DFT results

Calculations on SbFeO3 (R3m, rhombohedral) with revTPSS yield a magnetic moment of 0.0 μB/atom.

Calculations on scheelite-type KO4I with PBEsol yield a calculated band gap of 2.2 eV.

With LDA, we obtain for hexagonal NiMnGe (P63/mmc, hexagonal) (under biaxial strain of -3% in the (0001) plane) a magnetic moment of 0.8 μB/atom.

With LDA, we obtain for SnSiC2 (P63mc) (+0.75% uniaxial strain along [11-20]) a hole mass (harmonic mean over directions) of 0.515 m_e.

Calculations on Al5GaP6 (aluminum gallium phosphide) (P31m, trigonal) (under biaxial strain of +1.6% in the (0001) plane, other dimensions fixed) with r²SCAN+D3(BJ)-ATM yield a lowest optical phonon at the zone centre (negative if imaginary) of 105.3 cm⁻¹.

Calculations on Zn6Cd2S7Se (P3m1, trigonal) (under biaxial strain of +1.6% in the (0001) plane) with PBEsol yield a volume of 21 Å³/atom.

With PBEsol, we obtain for CoBaOSe (Cmcm, orthorhombic) (under biaxial strain of -1.2% in the (001) plane) a longest distance from Se to its first shell of neighbours of 2.371 Å and a strain normal to the (001) plane of 0.369 %.

Calculations on a freestanding sheet of PtSSe with HSE03 (remark: doubtful) yield an ionization potential of 6.1 eV.

With PBEsol, we obtain for CrF2 (chromium fluoride) (P21/c, monoclinic) (uniaxial [100] strain of +2.25%, laterally clamped) (remark: doubtful) a hole mass (harmonic mean over directions) of 5.359 m_e.

With revTPSS, we obtain for hcp Mg (P63/mmc) (at 6 GPa) (remark: doubtful) a density of states within about 0.2 eV of the Fermi level of 0.333 states/eV per atom.

With PBEsol, we obtain for fluorite IrO2 (Fm-3m, cubic) a density of states within about 0.2 eV of the Fermi level of 0.458 states/eV per atom and a mean Fermi velocity of 4.670 10⁵ m/s.

With RPBE+D3, we obtain for the Li-La-Ga compound Li2LaGa (Fm-3m, cubic) a lowest optical phonon at the zone centre (negative if imaginary) of 87.82 cm⁻¹.

Calculations on Hf3VO8 (hafnium vanadium oxide) (P-4m2, tetragonal) (at 6 gigapascals) with PW91 yield a magnetic moment of 0.1 μB/atom.

Calculations on Ge3Si (P-6m2, hexagonal) (+2% uniaxial strain parallel to [0001]) with HSE06 yield a calculated band gap of 0.6 eV.

With r2SCAN, we obtain for AlIn2P2As (Cm, monoclinic) (uniaxial [010] strain of +2%, laterally clamped) a calculated smallest direct gap of 1.389 eV.

Calculations on LiHS (Pmc21, orthorhombic) with PBE yield a hole mass (harmonic mean over directions) of 0.986 m_e.

With vdW-DF-C09, we obtain for Nb3MoS8 (niobium molybdenum sulfide) (Pmm2, orthorhombic) (uniaxial [001] strain of +2%, laterally clamped) (remark: doubtful) a density of states within about 0.4 eV of the Fermi level of 0.578 states/eV per atom.

In the lab, AlP (zincblende, F-43m) at ambient pressure shows a zone-centre TO phonon of 54.5 meV. Calculations on zinc blende AlP (F-43m, cubic) (at 1.5 gigapascals) with RPBE+D3 (remark: without LO-TO splitting) yield a highest zone-center phonon of 443 cm-1.

Calculations on PbAs2S4 (Pnma, orthorhombic) (at 2 gigapascals) with LDA yield a hole mass (harmonic mean over directions) of 0.692 m_e.

With PBEsol, we obtain for Cd6S3Se2Te (Cm, monoclinic) (-0.8% uniaxial strain parallel to [010]) an energy relative to the unstrained cell of 0.315 meV/atom and a uniaxial stress, positive in tension of -0.369 GPa.

Calculations on MgCd2ZnO4 (magnesium cadmium zinc oxide) (Amm2, orthorhombic) (under biaxial strain of -3.6% in the (001) plane) with PBEsol yield an energy relative to the unstrained cell of 9.232 meV/atom and a mean in-plane stress, positive in tension of -2.901 GPa.

When unstrained ZnS (F-43m) is measured, the highest zone-centre phonon is 276.9 cm⁻¹ (inelastic neutron scattering at room temperature). Calculations on wurtzite ZnS (P63mc) (+2% biaxial strain in the (0001) plane) with PBE (remark: without LO-TO splitting) yield a highest zone-center phonon of 316 cm-1.

Calculations on Nb3TaAs2Sb2 (Pmm2, orthorhombic) with PBEsol yield a volume of 19 Å³/atom.

When unstrained FeCo (Pm-3m) is measured, the ordered moment is 2.9 μB (for Fe). Calculations on B2 FeCo (-2% uniaxial strain parallel to [110]) with RPBE yield a density of states within about 0.2 eV of the Fermi level of 0.605 states/eV per atom, a mean Fermi velocity of 3.887 10⁵ m/s, a spin polarisation near the Fermi level of -50.81 %, a largest spin moment on one atom of 2.880 μB, an energy relative to the unstrained cell of 3.756 meV/atom and a uniaxial stress, positive in tension of -5.985 GPa.